First-principles data

crystal	space group	system	theory	remark	result	measured
Bi<sub>4</sub>Mn<sub>2</sub>MgCa	Pmm2, #25	-	r²SCAN	-	total magnetic moment per atom 0.00 μB/atom	-
BiBa<sub>2</sub>ScO<sub>6</sub>	Fm-3m, #225	ordered P4/mmm structure with 100% unlike-atom pairs	LDA	doubtful	CBM effective mass 0.53 mₑ	-
Mg2AsBr	R3m, no. 160	at 6 GPa	PBE	-	ΔV/V -16.90 %	-
ordered W<sub>0.5</sub>Mo<sub>0.5</sub>N	Pmm2, #25	ε_[100] = +0.75%, uniaxial	r²SCAN	-	longest Mo–neighbour distance in the first coordination sphere 2.230 Å; strain averaged over the two transverse directions -0.179 %	-
Ga4SbP4As	R3m	-	LDA	-	theoretical E<sub>g</sub> 0.00 eV	-
L11 CuPt	-	-	PBE	-	mass per unit volume 15.33 g/cm3; average distance from each atom to its closest neighbor 2.671 Å; length of lattice vector a 2.742 Å; unit cell dimension c 12.91 Å; smallest separation between any platinum atom and another atom 2.671 Å	a = 2.7, c = 12.9 Å (L1_1 (rhombohedral, ordered)); CuPt (hongshiite, R-3m): density = 15.63 g/cm³
Sn2CSi	P3m1	+2.4% uniaxial strain along [0001]	PBE	-	density of states N(E) averaged over approximately E<sub>F</sub> ± 0.2 eV 0.197 states/eV per atom; average v<sub>F</sub> 3.945 10⁵ m/s; E<sub>strained</sub> − E<sub>unstrained</sub> 5.607 meV per atom; axial stress under uniaxial loading (tensile positive) 3.442 GPa	-
cubic perovskite TiSrO<sub>3</sub>	-	+2% (111) biaxial strain	PBE+D2	-	mean atomic volume 12.4 Å³/atom	unstrained TiSrO3 (Pm-3m): volume = 11.91 Å³/atom (diffraction)
Cd2SSe	P4/mmm	+1.6% uniaxial strain along [001]	PBEsol+SOC	-	lowest optical phonon frequency at Γ (imaginary shown as negative) 36.91 cm⁻¹	-
Mn6TaPtN2	P4/mmm	-	PET-OMat-S (machine-learned potential)	-	ΔE<sub>f</sub> -0.31 eV atom⁻¹	-
MnCoSn2O6	R3	+3% biaxial strain in the (0001) plane	PBE	not the ground state	theoretical E<sub>g</sub> 0.00 eV	-
AgLi<sub>2</sub>Cl<sub>3</sub>	Immm, #71	+2.4% (100) biaxial strain	PBEsol	-	mean atomic volume 18.4 Å³/atom	-